First-principles data

Calculations on BaSnTi2O6 in P4mm, no. 99 with SevenNet-0+D3(BJ) (machine-learned potential) (remark: doubtful: it relaxed to a cell whose proportions differ from the given one's by over 8%) yield a volume of 13.0 Å³ per atom.
Calculations on ScSbI6 in R3 with PBE+D3(BJ) yield a volume of 38.8 Å³ per atom.
Calculations on HfTaNb2N4 in P2/m (at 2.5 GPa) with PET-OMat-S (machine-learned potential) yield a volume of 11.1 Å³ per atom.
Calculations on ordered Sn0.375Si0.125Ge0.5 in P-43m, no. 215 ((001) in-plane biaxial strain of -1.2%) with DFT-PBEsol yield a volume of 26.2 Å³ per atom.
With DFT (r2SCAN), we obtain for ordered In0.75Ga0.25Se in I-42m, no. 121 (-0.75% uniaxial deformation along [001]) a volume of 27.1 Å³ per atom.
With PET-OMAD-S (machine-learned potential), we obtain for Al3PAs2 in Imm2, no. 44 (-1% uniaxial deformation along [010]) a volume of 21.9 Å³ per atom.
With PET-OMAD-S (machine-learned potential), we obtain for In2ScAlO6 in P4/mmm, no. 123 a volume of 11.4 Å³ per atom.
Calculations on LiZnAuSn in F-43m, no. 216 (at 4.5 GPa) with optB86b-vdW yield a volume of 16.8 Å³ per atom.
Calculations on anatase TiO2 in I41/amd with DFT-PBEsol yield a volume of 11.3 Å³ per atom. Experiment gives it a volume of 11.35 Å³/atom (298 K, diffraction).
With DFT-PBE, we obtain for Hf4CN3 in C2/m, no. 12 ((001) in-plane biaxial strain of -1.5%) a volume of 11.6 Å³ per atom.
Calculations on SnHfO2S in P4/mmm (at 2 GPa) with DFT-PBEsol yield a volume of 16.6 Å³ per atom.
With EAM (force field), we obtain for Ti3Fe5 in Im-3m, no. 229 a volume of 13.3 Å³ per atom.
Calculations on ordered Ge0.25Si0.75O2 in C2, no. 5 with DFT-PBE yield a volume of 15.4 Å³ per atom.
With DFT-PBEsol, we obtain for TiSi6C7 in R3m, no. 160 (-1.5% uniaxial deformation along [0001]) a volume of 10.6 Å³ per atom.
With PET-OMAD-S (machine-learned potential), we obtain for ordered Hf0.5Zr0.5O2 in Pmmn, no. 59 ((001) in-plane biaxial strain of -0.75%) a volume of 10.8 Å³ per atom.
Calculations on AuAl in R-3m, no. 166 with revPBE+D3(BJ) yield a volume of 15.9 Å³ per atom.
Calculations on Cd2ZnF6 in Immm, no. 71 (at 12 GPa) with rev-vdW-DF2 yield a volume of 11.4 Å³ per atom.
With DFT (LDA), we obtain for ordered SnS1.25Se0.75 in P3m1, no. 156 a volume of 22.8 Å³ per atom.
With DFT (r2SCAN), we obtain for Ge2SnN4 in Pm a volume of 13.7 Å³ per atom.
Calculations on Sc2Ta2Al3 in P6/mmm, no. 191 ((0001) in-plane biaxial strain of -1%) with DFT-PBEsol yield a volume of 17.5 Å³ per atom.
With DFT (r2SCAN), we obtain for W2CrO9 in P4/mmm a volume of 13.3 Å³ per atom.
With PBEsol+D3(BJ), we obtain for bcc sodium a volume of 32.7 Å³ per atom. In the lab, Na (Im-3m) shows a volume of 37.71 Å³/atom (5 K, diffraction).
With GFN1-xTB (tight binding), we obtain for Ga5AlAs6 in R3, no. 146 a volume of 23.6 Å³ per atom.
Calculations on BaTi2HfO6 in P4/mmm, no. 123 (at 4 GPa) with DFT (r2SCAN) yield a volume of 11.6 Å³ per atom.
Calculations on ilmenite-type manganese metagermanate (+1% uniaxial deformation along [0001]) with PET-OMat-S (machine-learned potential) yield a volume of 11.0 Å³ per atom. Measurements on unstrained MnGeO3 (Pbca) find a volume of 12.20 Å³/atom (diffraction).
Calculations on Mg3Hf2O7 in Cmc21, no. 36 ((001) in-plane biaxial strain of +3%) with DFT-PBEsol yield a volume of 11.6 Å³ per atom.
Calculations on zirconium tetrabromide in P2/c, no. 13 with rev-vdW-DF2 yield a volume of 32.4 Å³ per atom.
Calculations on MoCTe in Cmc21, no. 36 with PBE+D3(BJ) yield a volume of 16.5 Å³ per atom.
Calculations on Ta2Ir in I4/mcm with DFT-PBE yield a volume of 17.6 Å³ per atom.
With PET-OMAD-S+D3(BJ) (machine-learned potential), we obtain for 3R-WS2 in R3m a volume of 16.5 Å³ per atom. Measurements on it find a volume of 17.74 Å³/atom (diffraction).
Calculations on t-tellurium (-1.6% uniaxial deformation along [1-100]) with DFT-PBEsol yield a volume of 31.8 Å³ per atom. In the lab, unstrained Te (P3221) shows a volume of 33.77 Å³/atom (diffraction).
Calculations on CsCl-type TiCo (-2.25% uniaxial deformation along [111]) with PET-OMat-S (machine-learned potential) yield a volume of 13.1 Å³ per atom.